r²SCAN predicts that GeSn3 (P-4m2) has a mean formation energy of a set of vacancies of 1.78 eV.

r²SCAN gives ScNi4Si (Cmmm) an E_f of -0.58 eV atom⁻¹.

RPA, on RPBE's structures predicts that a (31-1) slab of N3Sc2Zr2 (C2/m) has an adsorption energy of CO in the random phase approximation of -3.50 eV.

r²SCAN gives a (112) slab of MnNi4Zn3 (P4/mmm) (slab: large) a r²SCAN adsorption energy of H of -0.83 eV, a r2SCAN-calculated adsorption energy E_ads for CO of -1.859 eV and a ΔE(H*) − ΔE(CO*) computed with r2SCAN of 1.03 eV.

r²SCAN predicts that Mg5Sc (P-62m) has an E_f of 0.02 eV atom⁻¹.

r²SCAN predicts that Ca3P14Si8 (P2_1/c) has a shear elastic modulus of 38 GPa and an elastic modulus of 93 GPa.

r²SCAN+rVV10 gives the (102) surface of Tl2TeO3 (P21/c) a specific surface energy of 0.29 J m⁻².

r²SCAN+U+rVV10 predicts that Bi3Ni4ScO12 (P1) has a volume per atom of 11.1 Å3/atom.

r²SCAN predicts that Mn2Ta3 (P4/mmm) has an E_f of -0.08 eV atom⁻¹.

r²SCAN predicts that SnZn2Zr (P4/mmm) has an E_f of -0.35 eV atom⁻¹.

the study of adsorption in HSE06+D4 (starting from r²SCAN's structures) predicts that a (001) slab of layered perovskite LaNaO4Ti has a HSE06-D4 adsorption energy of OH of 2.327 eV.

the study of a defect (r²SCAN, along one configuration coordinate) gives Au on In's site in InAlP2 (P-4m2) a defect emission linewidth (FWHM) at room temperature of 0.21 eV and a HR factor of the defect of 3.8.

r²SCAN+rVV10 gives I2Mn (P-3m1) an interlayer sliding barrier of 1.08 meV Å⁻² and a barrier height for layer gliding (at the higher-barrier gap where there are two) of 1.08 meV Å⁻².

r²SCAN predicts that cubic double perovskite Ba2CaMoO6 (NSP calculation) has a volume per atom of 14.8 Å3/atom. Experimentally, Ba2CaMoO6 (Fm-3m) has a volume of 14.71 Å³/atom (diffraction).

r²SCAN gives Ca6Pd5 (C2/m) a shear elastic modulus of 17 GPa and an elastic modulus of 45 GPa.

r²SCAN predicts that a (011) slab of GeHgNa (P2_1/c) has an electron work function of 2.99 eV.

r²SCAN predicts that the (116) surface of AuAsN2 (I-42d) has a specific surface energy of 0.26 J m⁻².

r²SCAN predicts that Al2MgN4Si (Pc) has a volume per atom of 10.5 Å3/atom.

r²SCAN gives Ba4SrHf5O15 (R-3m) a volume per atom of 14.5 Å3/atom.

r²SCAN gives a (310) slab of Ho3Tl5 (Cmcm) an electron work function of 3.78 eV.

r²SCAN+U predicts that a neutral Ti monovacancy in La2NiO6Ti (P2_1/c) has a vacancy-induced Δμ_tot of 0.00 Bohr magnetons.

HSE06 gives F48Ga8RhTa7 (P1) a theoretical VBM–CBM gap of 3.48 eV.

r²SCAN gives Pd5Pt3 (R-3m) an E_f of -0.04 eV atom⁻¹.

r²SCAN predicts that Gd3Pd2Tl3 (P-62m) (face: (0 0 1)) has a γ_(001) for the most stable termination of 0.80 J m⁻² and a WF of the (001) termination with the lowest surface energy of 4.04 eV.

r²SCAN gives Sc5Te2 (Cmcm) a theoretical density of 4.94 g/cm³, an energy above the lowest-energy combination of other phases of 47 meV per atom, a cohesive energy Ec of 4.27 eV atom⁻¹ and an electronic DOS g(EF) of 0.77 per eV per atom.

r²SCAN+rVV10 predicts that kesterite Cu2MgSe4Sn has an E_f of -0.60 eV atom⁻¹.

r²SCAN+U gives CeCrF6 (Fm-3m) a theoretical density of 3.41 g/cm³ and an energy above the lowest-energy combination of other phases of 66 meV per atom.

r²SCAN gives Ba4CuO12W2Y (R-3m) (element: O) an O vacancy formation energy E_vac at the surface of 4.54 eV.

r²SCAN+rVV10 predicts that Pd5SiTi (P4/mmm) (remark: the magnetic order is undecided) has a net spin moment of 0.02 Bohr magnetons per atom.

r²SCAN predicts that Ni3Pt4Sc (I4/mmm) has a volume per atom of 14.0 Å3/atom.

r²SCAN+rVV10 gives BaCaCu (Cmcm) a formation energy E_f of the most favorable swap defect between two different elements of 0.36 eV.

r²SCAN gives Ni5O16P4 (P-1) a theoretical density of 4.26 g/cm³ and a cohesive energy Ec of 5.10 eV atom⁻¹.